{"compound": "Nb3IrNi2", "space_group": "Pmma", "method": "DFT (PBE)", "mean atomic volume [Å³ per atom]": 15.1}
{"compound": "LiNiF3", "space_group": "R-3", "method": "PBE+U", "mean atomic volume [Å³ per atom]": 10.7}
{"compound": "ordered PbS0.25Se0.5Te0.25", "space_group": "R3m", "system": "-1% biaxial strain in the (0001) plane", "method": "GFN1-xTB (tight binding)", "mean atomic volume [Å³ per atom]": 26.2}
{"compound": "ordered Ba0.5Sr0.5TiO3", "space_group": "Fm-3m", "system": "-1% biaxial strain in the (111) plane", "method": "DFT (PBEsol)", "mean atomic volume [Å³ per atom]": 12.1}
{"compound": "TiMoGe", "space_group": "P3m1", "method": "TPSS", "mean atomic volume [Å³ per atom]": 16.4}
{"compound": "ZrNbN2", "space_group": "P4/mmm", "method": "r2SCAN meta-GGA", "mean atomic volume [Å³ per atom]": 11.4}
{"compound": "rock-salt VN", "method": "DFT (PBE)", "mean atomic volume [Å³ per atom]": 8.8, "measured": "volume = 8.82 Å³/atom (293 K, diffraction)"}
{"compound": "fluorite-type NbH2", "space_group": "Fm-3m", "method": "DFT (PBE)", "mean atomic volume [Å³ per atom]": 7.9, "measured": "volume = 7.92 Å³/atom (diffraction)"}
{"compound": "Sr3Ti4V2O15", "space_group": "P1", "method": "PBE+U", "mean atomic volume [Å³ per atom]": 12.5}
{"compound": "Si2GeSn", "space_group": "P3m1", "method": "r2SCAN meta-GGA", "mean atomic volume [Å³ per atom]": 24.2}
{"compound": "Sr2RuSnO6", "space_group": "P4/mcc", "method": "SevenNet-0 (machine-learned potential)", "mean atomic volume [Å³ per atom]": 13.3}
{"compound": "orthorhombic Ni2Ge", "system": "-1.5% biaxial strain in the (010) plane", "method": "CHGNet 0.3.0 (machine-learned potential)", "mean atomic volume [Å³ per atom]": 11.8}
{"compound": "YRh2", "space_group": "Fd-3m", "system": "-2.25% biaxial strain in the (001) plane", "method": "DFT (PBEsol)", "mean atomic volume [Å³ per atom]": 16.9, "measured": "unstrained YRh2 (Fd-3m): volume = 17.49 Å³/atom (diffraction)"}
{"compound": "CsFeS2", "space_group": "Immm", "system": "+0.5% uniaxial strain along [010]", "method": "DFT (PBE)", "remark": "doubtful: it relaxed to a cell whose proportions differ from the given one's by over 8%", "mean atomic volume [Å³ per atom]": 29.9, "measured": "unstrained CsFeS2 (Immm): volume = 28.79 Å³/atom (diffraction)"}
{"compound": "Ga4P3As", "space_group": "P-4m2", "system": "-2.4% biaxial strain in the (001) plane", "method": "PBE+D3", "mean atomic volume [Å³ per atom]": 20.9}
{"compound": "Mg2SiO4", "space_group": "P-3m1", "system": "-3% biaxial strain in the (10-10) plane", "method": "rigid-ion Morse (force field)", "mean atomic volume [Å³ per atom]": 10.5, "measured": "unstrained Mg2SiO4 (Pnma): volume = 10.36 Å³/atom (295 K, diffraction)"}